DFT results

| Formula | Symmetry | Case | Method | Calculated smallest direct gap [eV] | expt. |
|---|---|---|---|---|---|
| scrutinyite-type SnO2 | - | - | LDA | 1.255 | SnO2 (Pbcn): band gap 3.74 eV (film, optical transmission) |
| SnSiO4 | Cmmm | (010) surface, 12.9 Å film | HSE06 | 3.190 | - |
| Mg4Sb2O | I4/mmm | (001) surface, 21.6 Å film | HSEsol | 0.858 | - |
| ordered Sn0.5Ge0.5O2 | P-42_1m | - | PBE0@PBE | 3.537 | - |
| ordered AlP0.5Sb0.5 | R3m | (11-20) surface plane, film thickness 10.3 Å | PBEsol | 0.829 | - |
| BN | Fmm2 | - | optB88-vdW | 4.518 | BN (hexagonal (layered), P63/mmc): smallest direct gap 6.42 eV (film, 300 K, photocurrent excitation spectroscopy) |
| HfSSe | P-3m1 | sheet, 1 layer | PBE0@PBE | 3.276 | - |
| ordered Cd0.5Zn0.5Te | Pmn2_1 | (100) surface plane, film thickness 9.0 Å | PBE0@PBE | 3.225 | - |